Calculated properties

When TiPt3 (Pm-3m) is measured, the volume is 14.80 Å³/atom (diffraction).
Q: What does PET-OMat-S (machine-learned potential) give for Cu3Au-type TiPt<sub>3</sub>?
A: The atomic volume is 15.3 A^3/atom.